First-principles data

According to r²SCAN, beta-AgI (P63mc) has an E_f of -0.31 eV/atom. Measurements on it find a formation enthalpy of -62 kJ/mol (hexagonal, 298 K).

At the vdW-DF-cx level, β-cadmium tellurite (Pnma) shows a computed band gap Eg of 2.57 eV. Measurements on CdTeO3 (phase not stated) find a band gap of 3.9 eV (direct).

At the HSE level, Cr2AlC MAX phase (P63/mmc) shows a m_spin(Cr) of 2.20 Bohr magnetons and a m_spin(C) of 0.20 Bohr magnetons.

According to GGA-PBEsol, CsGdHgSe₃ (Cmcm) has an E_f of -1.27 eV/atom.

At the vdW-DF-cx level, perovskite KCoF3 (Pm-3m) shows a unit cell dimension a of 4.056 Å. As measured, it has a = 4.069 Å (perovskite).

At the r2SCAN with spin-orbit coupling level, B₁₁Ba₄FO₂₀ (Cmc2₁) (geometry: r2SCAN) shows a computed band gap Eg of 5.60 eV.

At the PET-OMat, Reuss's bound at 300 K, on a structure that the potential relaxed and DFT didn't level, O'3-sodium nickel dioxide (C2/m) shows a bulk modulus of 87 GPa. Measurements on it find a bulk modulus of 119.6 GPa (monoclinic Jahn-Teller distorted layered, 290 K, high-pressure neutron powder diffraction).

At the GGA-PBE level, BaHo₂O₅Zn (Pnma) shows a high-frequency dielectric constant of 4.54.

At the r2SCAN+D4 level, inverse spinel cupric ferrite (Imma) shows a m_spin(Cu) of 0.61 Bohr magnetons and a m_spin(Fe) of 3.80 Bohr magnetons.

At the revPBE+D3 level, K2Sn2S5 (C2/c) shows an E_f of -0.85 eV/atom.

According to GGA-PBE, Ge₃Ta₅ (I4/mcm) has a unit cell dimension a of 6.665 Å and a lattice constant c of 12.102 Å. Experimentally, Ge3Ta5 (I4/mcm) has a = 6.599, c = 12.01 Å (α).

According to r²SCAN, rhombohedral tetracesium lead hexabromide has a unit cell dimension a of 13.832 Å and a lattice constant c of 17.425 Å. Measurements on it find a = 13.719, c = 17.308 Å (trigonal zero-dimensional halide, powder, 298 K, hexagonal setting, synchrotron XRD).

According to DFT-LDA, tetragonal Ge₃Nb₅ has an average volume per atom of 16.0 Å³ per atom.

At the MACE-MPA-0 (a learned potential that was trained on PBE), at its own relaxed structure and not DFT's level, cubic Laves phase yttrium dialuminide shows an E_f of -0.53 eV/atom. As measured, it has a formation enthalpy of -160.4 kJ/mol, or -0.5542 eV/atom (Calvet calorimetry).

At the r²SCAN level, rhombohedral KIO3 (R3m) shows an E_coh of 3.11 eV/atom.

According to revPBE+D3, CSTi₂ MAX phase has an elastic stiffness constant C33 of 394 GPa, an elastic stiffness constant C44 of 199 GPa and an elastic stiffness constant C66 of 131 GPa.